Computed values

Q: What does LDA give for Ag2B in No. 194?
A: The average volume per atom is 13.3 Å3/atom.

Task: estimate the PBEsol+DMFT result for ordered Zr0.5Ti0.5O2 in No. 5 (biaxially strained by +3% in the (001) plane).
Answer: highest long-lived on-site d-electron moment in the paramagnetic (PM) phase 0.025 Bohr magnetons and largest instantaneous d-electron local moment 1.172 Bohr magnetons

Task: estimate the PET-OMat-S (machine-learned potential) result for chalcopyrite LiInTe2 in I-42d (+0.8% biaxial strain in the (110) plane).
Answer: average volume per atom 34.4 Å3/atom

Task: estimate the r²SCAN result for TlSe-type InGaTe2 in I4/mcm (+2% biaxial strain in the (110) plane).
Answer: strain perpendicular to the (110) plane -1.295 %

Task: estimate the PET-OMAD-S (machine-learned potential) result for PbGe7 in No. 121 (remark: without LO-TO splitting).
Answer: highest Γ-point phonon frequency 270 cm⁻¹

Task: estimate the LAK result for gamma-Si3N4 (+3% axial strain in the [111] direction).
Answer: average volume per atom 8.5 Å3/atom
Measurements on unstrained Si3N4 (P63/m) find a volume of 10.39 Å³/atom (200 K, diffraction).

Task: estimate the LDA result for MnSeF in No. 156 (remark: doubtful: it includes the strain energy of another functional's geometry).
Answer: formation energy per atom -1.05 eV atom⁻¹

Task: estimate the r²SCAN result for TiRhSi in No. 194.
Answer: ρph(300 K) in the ab plane 46.20 micro-ohm cm, ρc (phonon-limited, 300 K) 14.35 micro-ohm cm, electron-phonon coupling constant λ 0.746 and 300 K electron mean free path 3.446 nm

Task: estimate the LDA result for Ni2AuPb in No. 225.
Answer: B0 171 GPa

Q: What does r²SCAN give for AgGePSe in No. 160?
A: The D_calc is 5.259 g/cm^3, the average nearest-neighbor distance is 2.335 Å, the cell parameter a is 3.889 Å, the cell length c is 21.00 Å and the avg. NN distance at the Ag site (4 neighbors) is 2.564 Å.

Task: estimate the LDA result for Ga3N2P in No. 119.
Answer: lowest q = 0 optical phonon frequency ν_opt (minus sign if imaginary) 110.1 cm⁻¹

Q: What does PBEsol give for PtPd in No. 187?
A: The average volume per atom is 14.8 Å3/atom.

Q: What does RPA@r²SCAN give for h-BN in No. 194?
A: The formation energy per atom is -1.30 eV atom⁻¹.
When it is measured, the formation enthalpy is -254.4 kJ/mol (hexagonal, 298 K).

Task: estimate the r²SCAN+D3(BJ) result for TiSnPtS6 in P3m1 (+5.4% shear strain between [1-100] and [11-20]).
Answer: calculated Eg 0.39 eV

Q: What does EV93 give for Y2S2Se in No. 71?
A: The orientationally averaged electronic relative permittivity εr,∞ is 5.757 and the static refractive index n(0) averaged over directions is 2.399.

Task: estimate the LDA result for SrRuTeO6 in No. 149 (remark: doubtful: it includes the strain energy of another functional's geometry).
Answer: formation energy per atom -1.87 eV atom⁻¹